Calculated properties

Calculations on CsPdTe₂ (C2/m) (temperature: 300) with Boltzmann equation in r²SCAN+rVV10 yield a r2SCAN BTE lattice thermal conductivity at 300 K, averaged over x, y and z of 0.39 W m-1 K-1, a smallest principal value of the lattice thermal conductivity tensor at 300 K from the Boltzmann transport equation with r²SCAN of 0.25 W m-1 K-1, a lattice thermal conductivity anisotropy ratio κ_max/κ_min at 300 K (BTE, r2SCAN) of 2.08, a mode-averaged phonon linewidth normalized by frequency at 300 K in r2SCAN with van der Waals corrections of 4.2 % and an off-diagonal share of the phonon thermal conductivity at 300 K (r2SCAN including dispersion interactions) of 23 %.
With r²SCAN+rVV10, we obtain for BaMg₄Ge₂ (P4₂/mnm) a net magnetization of 0.00 μB per atom.
With r2SCAN, we obtain for LiN₃ (C2/m) an ω_max(Γ) without LO-TO splitting of 2215 cm-1, a frequency of the most intense Raman mode in the 120–400 cm⁻¹ range of 181 cm-1, an absolute Raman efficiency of the dominant line in the 120–400 cm⁻¹ window of 278.5 10⁻⁹ per cm and steradian, a Raman efficiency summed over all non-longitudinal modes between 120 and 400 cm⁻¹ of 278.5 10⁻⁹ per cm and steradian and a Raman area ratio A_peak/A_total (strongest peak within 120–400 cm⁻¹ over full spectrum) of 30 %. Measurements on it find a highest zone-centre phonon of 2092 cm⁻¹ (infrared-active asymmetric azide stretch).
Calculations on ScCl₃ (R3̄) with r²SCAN+rVV10 with independent particles and HSE06's gap, at long wavelengths yield an independent-particle birefringence Δn in the long-wavelength limit of 0.038 and a n(0) (IPA) of 1.84.